{"formula": "InGaO2", "sg": "R3m", "case": "sheet, 4 layers", "xc": "PBE+D3(BJ)", "remark": "doubtful", "E_vac − EF [eV]": 5.2}
{"formula": "(001)-oriented ordered Ta0.5Nb0.5W surface", "sg": "C2/c", "case": "t_film = 4.6 Å", "xc": "LDA", "E_vac − EF [eV]": 4.5}
{"formula": "(11-20)-oriented MgBC surface", "sg": "P-6m2", "case": "t_film = 7.1 Å", "xc": "PBEsol", "E_vac − EF [eV]": 3.4}
{"formula": "(10-10)-oriented Ba3Al3SiGe2 surface", "sg": "R32", "case": "t_film = 8.7 Å", "xc": "r2SCAN+D3(BJ)", "E_vac − EF [eV]": 3.3}
{"formula": "(010)-oriented Ge2Sb2Te5 surface", "sg": "Cm", "case": "t_film = 9.0 Å", "xc": "LAK", "E_vac − EF [eV]": 4.5, "measured": "Ge2Sb2Te5 (metastable rock salt, Fm-3m): work function 5.1 eV (film, (111) face, laser photoemission)"}
{"formula": "(110)-oriented ZrAlC2 surface", "sg": "P4/mmm", "case": "t_film = 4.6 Å", "xc": "LDA", "E_vac − EF [eV]": 4.4}
{"formula": "GaTaTe4", "sg": "P2/m", "case": "2D slab, number of layers: 1", "xc": "PBE+D3(BJ)", "E_vac − EF [eV]": 4.8}
{"formula": "(11-20)-oriented WMo2N3 surface", "sg": "P-6m2", "case": "t_film = 7.1 Å", "xc": "PBEsol", "E_vac − EF [eV]": 4.5}